DFT-PBEsol predicts that InGaAlN3 (Cm) (remark: without LO-TO splitting) has a top optical phonon of 692 cm-1. DFT-PBE predicts that CaS (F-43m) (remark: without LO-TO splitting) has a top optical phonon of 255 cm-1. Measurements on CaS (Fm-3m) find a highest zone-centre phonon of 229 cm⁻¹ (single crystal, infrared reflection). DFT-PBE gives ordered Mg0.5Zn0.5Se (R3m) (remark: without LO-TO splitting) a top optical phonon of 293 cm-1. DFT-PBEsol predicts that Al2NP (P3m1) (remark: without LO-TO splitting) has a top optical phonon of 645 cm-1. PET-OMat-S (machine-learned potential) predicts that Ti2Fe4SnC (P4/mmm) (remark: without LO-TO splitting) has a top optical phonon of 365 cm-1. SevenNet-0 (machine-learned potential) gives ordered MgZr0.5Ti0.5O3 (P4/mmm) (remark: without LO-TO splitting) a top optical phonon of 849 cm-1. PBE+D3(BJ) predicts that dicopper oxide (Cu2O) (Pn-3m) (+1.5% uniaxial strain along [001]) (remark: without LO-TO splitting) has a top optical phonon of 649 cm-1. In experiments on unstrained Cu2O (cuprite, Pn-3m), the highest zone-centre phonon is 605 cm⁻¹ (single crystal, infrared reflectance with Kramers-Kronig transformation). DFT-PBEsol gives Heusler Rh2CuSn (Fm-3m) (+3.6% biaxial strain in the (001) plane, other dimensions held) (remark: without LO-TO splitting) a top optical phonon of 183 cm-1. MACE-MPA-0 (machine-learned potential) predicts that CdSiCO (P3m1) (remark: without LO-TO splitting) has a top optical phonon of 959 cm-1. MACE-MPA-0 (machine-learned potential) predicts that Y2Ti2O3S3 (P-4m2) (remark: without LO-TO splitting) has a top optical phonon of 524 cm-1. PET-OMat-S (machine-learned potential) gives Hg5Zn3S7Se (P3m1) (remark: without LO-TO splitting) a top optical phonon of 304 cm-1. DFT-PBEsol gives Sr2TiSnO6 (P4/mmm) (remark: without LO-TO splitting) a top optical phonon of 796 cm-1. PET-OMat-S (machine-learned potential) predicts that CdZnO2 (R3m) (remark: without LO-TO splitting) has a top optical phonon of 516 cm-1. PET-OMat-S (machine-learned potential) predicts that MgHg5S6 (P3m1) (remark: without LO-TO splitting) has a top optical phonon of 333 cm-1. DFT-PBEsol gives anatase TiO2 (I41/amd) (+2% biaxial strain in the (001) plane) (remark: without LO-TO splitting) a top optical phonon of 575 cm-1. In the lab, unstrained TiO2 (anatase, I41/amd) shows a highest zone-centre phonon of 639 cm⁻¹ (powder, Raman). DFT-PBEsol gives Al2MoO6 (P-31m) (remark: without LO-TO splitting) a top optical phonon of 831 cm-1. PBE+D3(BJ) predicts that SnPtS4 (P2/m) (-2.25% biaxial strain in the (001) plane, other dimensions held) (remark: without LO-TO splitting) has a top optical phonon of 340 cm-1. GFN1-xTB (tight binding) gives ordered Si0.375Ge0.625 (P-43m) (+1% biaxial strain in the (001) plane, other dimensions held) (remark: without LO-TO splitting) a top optical phonon of 314 cm-1. DFT-PBE gives Cd4Mg2S5Te (P3m1) (remark: without LO-TO splitting) a top optical phonon of 373 cm-1. DFT-PBEsol gives orthorhombic barium titanium oxide (-1.2% biaxial strain in the (001) plane) (remark: without LO-TO splitting) a top optical phonon of 532 cm-1. In the lab, unstrained BaTiO3 (Amm2) shows a highest zone-centre phonon of 532 cm⁻¹ (Raman scattering). MACE-MPA-0 (machine-learned potential) predicts that ordered AlIn0.5Ga0.5S3 (R3) (remark: without LO-TO splitting) has a top optical phonon of 340 cm-1. MACE-MPA-0 (machine-learned potential) predicts that TaGeSi (I4mm) (remark: without LO-TO splitting) has a top optical phonon of 258 cm-1. DFT-PBEsol predicts that In3Pb (Cmmm) (on the lattice of In3Ga) (remark: without LO-TO splitting) has a top optical phonon of 140 cm-1. DFT-PBEsol gives A15 V3Si (Pm-3n) (remark: without LO-TO splitting) a top optical phonon of 352 cm-1. MEAM (force field) predicts that δ-titanium mononitride (+1.5% biaxial strain in the (110) plane, other dimensions held) (remark: without LO-TO splitting) has a top optical phonon of 530 cm-1. DFT-PBE predicts that Mg3SnO4 (Cmmm) (on the lattice of Mg3ZnO4) (remark: without LO-TO splitting) has a top optical phonon of 674 cm-1. WC predicts that CaSnO3 (Pm-3m) (on the lattice of CaTiO3) (remark: without LO-TO splitting) has a top optical phonon of 998 cm-1. DFT (LDA) gives cuprite-type argentous oxide (-1.6% biaxial strain in the (001) plane) (remark: without LO-TO splitting) a top optical phonon of 610 cm-1. Experiment gives unstrained Ag2O (Pn-3m) a highest zone-centre phonon of 540 cm⁻¹ (powder, 300 K, far-infrared absorption). PET-OMAD-S+D3(BJ) (machine-learned potential) predicts that Hf2N2S (P-3m1) (remark: without LO-TO splitting) has a top optical phonon of 635 cm-1. DFT-r2SCAN gives CdGeTi2O6 (R3) (on the lattice of MgGeTi2O6) (remark: without LO-TO splitting) a top optical phonon of 693 cm-1. PET-OMat-S (machine-learned potential) gives In7GaNSb7 (Cm) (remark: without LO-TO splitting) a top optical phonon of 505 cm-1. MACE-MPA-0 (machine-learned potential) predicts that ordered Cd0.8Zn0.2O (I4/m) (remark: without LO-TO splitting) has a top optical phonon of 404 cm-1.